| formula | symmetry | case | method | remark | result | measured |
|---|---|---|---|---|---|---|
| aqueous conversion of [CuI(H2O)3] (distorted tetrahedral, singlet) to [CuI(H2O)] (linear, singlet) | - | stoichiometry completed with H₂O(l) | ωB97M-V/SMD//B3LYP-D4 with no outer waters | not checked against measurements | standard Gibbs energy change at 25 °C -9.9 kJ/mol | - |
| gas-phase reaction ZnH(OtBu) → Zn + tBuOH | - | - | r2SCAN-D4//PBE0-D3(BJ) | not checked against measurements | activation enthalpy at 298 K (one step) 248.4 kJ/mol | - |
| Rh₈Ca₃B₆ | No. 69 | cell setting with a < b < c | r2SCAN | - | lattice constant a 5.499 Å; lattice constant b 9.724 Å; lattice constant c 17.013 Å | a = 5.5, b = 9.698, c = 17.047 Å (diffraction, on the paper's own axes) |
| amorphous HfO₂ surface with OH at an areal density of 6.7 nm⁻² | - | C atom (bonded to 3 H and N; one of 6 alike) of intact adsorbed HfCp(NMe2)3, adsorbed at a surface density of 0.84 × 10¹⁴ per cm² | PBEsol ΔSCF on r2SCAN+rVV10 geometries | not checked against measurements; one small patch, and a learned potential made the glass; at best metastable, as a reacted form is lower; a bond of the surface opens | core-level C 1s binding-energy shift (relative to C bonded to 3 H and N in gaseous HfCp(NMe2)3) -0.75 eV | - |
| hydroxylated monoclinic ZrO2(-111), with 4.5 bridging OH per nm² | - | reaction C5H7O2* + H* → Hacac at a full inhibitor layer of acetylacetone (enol) (bound by Hacac + OH* → C5H7O2* + H2O; 3.0 per nm²), 1.33 nm² cell | transition-state theory on HSE06-D3(BJ)//r2SCAN+rVV10 | r2SCAN+rVV10 missed its lab check on layers' densities and losses; a higher saddle may lie on the way; from a constrained structure, not a true saddle; with estimated vibrations | Arrhenius activation energy of the forward reaction (250 °C) 2.78 eV; log10 of the rate constant of the forward reaction in s⁻¹ (250 °C) -13.3 | - |
| Rh | No. 225 | freestanding 0.76 nm thick membrane with (100) surface orientation, made, 4-atomic-layer slab, ordered F adsorption on the top side at a coverage of 6.9 × 10¹⁴ atoms/cm², conduction along [011] at 300 K | PBEsol on rescaled r2SCAN geometries | not checked against measurements; functionals differ widely on its moments | ballistic conductance per width (Fermi level shifted by -0.2 eV) 16.9 G₀/nm; ballistic conductance per width (Fermi level shifted by -0.1 eV) 15.8 G₀/nm; ballistic conductance per width (Fermi level shifted by +0.1 eV) 11.8 G₀/nm; ballistic conductance per width (Fermi level shifted by +0.2 eV) 11.3 G₀/nm | - |
| dried a-SiO₂ with strained, exposed Si sites and 1.4 free OH/nm² | - | reaction SiCl4 → SiCl3* + Cl* (opening one of the surface's Si-O bonds), surface cell area 1.45 nm² | r2SCAN+rVV10 | one patch of a glass that a learned potential made; the slab has a lower form | Bader charge of the reacting O atom at the transition state -1.65 e; Bader charge of the reacting Cl atom at the transition state -0.75 e | - |
| the gas-phase dissociative ionization e⁻ + SiMe2(OSiMe3)2 → CH3Si(O)(CH3)OSi(CH3)3⁺ (rearranged) + SiMe3 + 2 e⁻ | - | parent molecule: octamethyltrisiloxane | r2SCAN-D4//ωB97X-D3(BJ) | not checked against measurements | thermochemical threshold energy at 0 K 11.50 eV | - |